formula, space group, functional, result, experimental value
Sc3Ag3Sb4, I-43d, r2SCAN shifted to the HSE06 gap, zero-frequency electronic refractive index 5.10; ε_∞ 26.1; real refractive index (589 nm) 4.86; energy at which direct absorption first reaches 1 per micrometre 1.05 eV; calculated absorption threshold measured from the band-gap energy 0.29 eV; energy at which direct absorption first reaches 10 per micrometre 1.27 eV, -
Tl3Ce2NpSe6, "C2/m, #12", r2SCAN+rVV10 shifted to the HSE06 gap, zero-frequency electronic refractive index 2.52; ε_∞ 6.37; real refractive index (589 nm) 2.68; long-wavelength birefringence 0.050; optical anisotropy Δn (589 nm) 0.097; energy at which direct absorption first reaches 1 per micrometre 2.55 eV, -
YMnF7, P21/c, r2SCAN+U shifted to the HSE06 gap, zero-frequency electronic refractive index 1.61; ε_∞ 2.58; real refractive index (589 nm) 1.63; long-wavelength birefringence 0.017; optical anisotropy Δn (589 nm) 0.018; V-number 38, -
Sc2GeSe4, "Fd-3m, #227", r2SCAN+rVV10 shifted to the HSE06 gap, zero-frequency electronic refractive index 3.47; ε_∞ 12.0; real refractive index (589 nm) 2.90; energy at which direct absorption first reaches 1 per micrometre 1.29 eV; calculated absorption threshold measured from the band-gap energy 0.04 eV; energy at which direct absorption first reaches 10 per micrometre 1.30 eV, -
SrCdBiH, P4/nmm, r2SCAN shifted to the HSE06 gap, zero-frequency electronic refractive index 3.46; ε_∞ 12.0; real refractive index (589 nm) 4.62; long-wavelength birefringence 0.112; optical anisotropy Δn (589 nm) 0.174; energy at which direct absorption first reaches 1 per micrometre 1.47 eV, -
CsTl2UCl6, "R3, #146", r2SCAN+U shifted to the HSE06 gap, zero-frequency electronic refractive index 1.76; ε_∞ 3.10; real refractive index (589 nm) 1.81; long-wavelength birefringence 0.013; optical anisotropy Δn (589 nm) 0.013; V-number 17, -
C13H14N6O6, "P-1, #2", r2SCAN+rVV10 shifted to the HSE06 gap, zero-frequency electronic refractive index 1.74; ε_∞ 3.03; real refractive index (589 nm) 1.78; long-wavelength birefringence 0.417; optical anisotropy Δn (589 nm) 0.466; V-number 25, -
Bi2CuFeO6, "R3, #146", r2SCAN+U shifted to the HSE06 gap, zero-frequency electronic refractive index 3.01; ε_∞ 9.07; real refractive index (589 nm) 3.27; long-wavelength birefringence 0.101; optical anisotropy Δn (589 nm) 0.040; energy at which direct absorption first reaches 1 per micrometre 1.72 eV, -
CsS2AtO8, "C2/m, #12", r2SCAN shifted to the HSE06 gap, zero-frequency electronic refractive index 1.70; ε_∞ 2.90; real refractive index (589 nm) 1.74; long-wavelength birefringence 0.249; optical anisotropy Δn (589 nm) 0.284; V-number 26, -
AcCuIO6, C2, r2SCAN shifted to the HSE06 gap, zero-frequency electronic refractive index 1.85; ε_∞ 3.43; real refractive index (589 nm) 1.88; long-wavelength birefringence 0.079; optical anisotropy Δn (589 nm) 0.095; V-number 35, -
C7H15NO10Zn, P-1, r2SCAN+rVV10 shifted to the HSE06 gap, zero-frequency electronic refractive index 1.66; ε_∞ 2.75; real refractive index (589 nm) 1.68; long-wavelength birefringence 0.268; optical anisotropy Δn (589 nm) 0.298; V-number 33, -
C15H10BrClO2S, "P-1, #2", r2SCAN+rVV10 shifted to the HSE06 gap, zero-frequency electronic refractive index 1.84; ε_∞ 3.39; real refractive index (589 nm) 1.90; long-wavelength birefringence 0.192; optical anisotropy Δn (589 nm) 0.218; V-number 20, -
C12H10CoN6O6, "P21/c, #14", r2SCAN+rVV10 shifted to the HSE06 gap, zero-frequency electronic refractive index 1.70; ε_∞ 2.89; real refractive index (589 nm) 1.73; long-wavelength birefringence 0.226; optical anisotropy Δn (589 nm) 0.250; V-number 35, -
YAlO3, R-3c, r2SCAN shifted to the HSE06 gap, zero-frequency electronic refractive index 1.92; ε_∞ 3.69; real refractive index (589 nm) 1.94; long-wavelength birefringence 0.046; optical anisotropy Δn (589 nm) 0.047; V-number 57, "YAlO3 (Pnma): refractive index = 1.95 (single crystal, at 370 nm, Ce-activated), size of the birefringence = 0.017 (single crystal, at 589 nm); YAlO3 (orthorhombic distorted perovskite (Pbnm), Pnma): electronic permittivity = 3.625 (single crystal, along b, 300 K, spectroscopic ellipsometry)"
C20H6F10N2, "P-1, #2", r2SCAN+rVV10 shifted to the HSE06 gap, zero-frequency electronic refractive index 1.96; ε_∞ 3.85; real refractive index (589 nm) 2.24; long-wavelength birefringence 0.988; optical anisotropy Δn (589 nm) 1.566; energy at which direct absorption first reaches 1 per micrometre 2.64 eV, -
Rb4AcNp3O12, "Im-3m, #229", r2SCAN shifted to the HSE06 gap, zero-frequency electronic refractive index 1.99; ε_∞ 3.98; real refractive index (589 nm) 2.06; V-number 18; energy at which direct absorption first reaches 1 per micrometre 2.99 eV; calculated absorption threshold measured from the band-gap energy 0.07 eV, -